monoclinic Ir2PtPdSi4 (Pm), under biaxial strain of -1.6% in the (001) plane; PET-MAD-S 1.6 (machine-learned potential); energy relative to the unstrained cell 7.817 meV/atom; mean in-plane stress, positive in tension -5.468 GPa
orthorhombic Sn2AsBr (Pmn2_1), under biaxial strain of -1% in the (010) plane; rev-vdW-DF2; longest distance from Br to its first shell of neighbours 2.918 Å; strain normal to the (010) plane 0.603 %
trigonal EuAl2Si2 (P-3m1); r²SCAN+rVV10 (remark: doubtful: it includes the strain energy of another functional's geometry); formation energy -0.42 eV per atom
tetragonal MgCd2ZnS4 (I-4); PET-OMAD-S+D3(BJ) (machine-learned potential) (remark: without LO-TO splitting); highest zone-center phonon frequency 372 cm⁻¹
Sr3Mn8B6 (Fmmm); DFT-PBE; formation energy -0.03 eV per atom
ScGe2SbTe5 (P3m1); rev-vdW-DF2; lattice constant a 4.214 Å; lattice constant c 17.06 Å; density 6.011 g/cm³; mean distance to the nearest neighbour 2.931 Å; shortest distance from Te to its first shell of neighbours 2.887 Å; longest distance from Te to its first shell of neighbours 3.262 Å
SnGeSb4Se8, two-dimensional structure; DFT-PBEsol; electron affinity 4.88 eV
Ga3AlO6 (Cm), -1.5% uniaxial strain along [001]; DFT-PBE (remark: doubtful); hole mass (harmonic mean over directions) 0.917 m_e
hexagonal TiNiSi (P-62m); DFT-PBE; density of states within about 0.2 eV of the Fermi level 0.629 states/eV per atom
orthorhombic PtNiAl2 (Pmn2_1), under biaxial strain of -3% in the (100) plane; DFT-PBE; density of states within about 0.2 eV of the Fermi level 0.329 states/eV per atom; energy relative to the unstrained cell 17.07 meV/atom; mean in-plane stress, positive in tension -7.041 GPa
LiNbO3-type LiTaO3, under biaxial strain of -2.4% in the (11-20) plane; PET-OMAD-S+D3(BJ) (machine-learned potential); volume 9.9 Å³ per atom [measured: unstrained LiTaO3 (R3c): volume = 10.57 Å³/atom (293 K, diffraction)]
tetragonal NaPdPSe4 (I4/mcm), under biaxial strain of -1.5% in the (100) plane; PBE0@PBE; calculated band gap 2.28 eV
trigonal MgZnO2 (P3m1), ordering with P3m1 symmetry, 12% of pairs unlike; DFT-r2SCAN (remark: doubtful: it includes the strain energy of another functional's geometry); formation energy -2.29 eV per atom
trigonal Mg2CdCo3O6 (P3m1); PET-OMat-S (machine-learned potential); elastic constant C44 62.32 GPa
rocksalt BiSe, external pressure of 1 GPa; DFT-PBEsol; volume 28.3 Å³ per atom [measured: BiSe (Fm-3m) at ambient pressure: volume = 26.87 Å³/atom (diffraction)]
GeWO5 (I4mm), on the lattice of SnWO5; DFT (LDA); calculated band gap 0.72 eV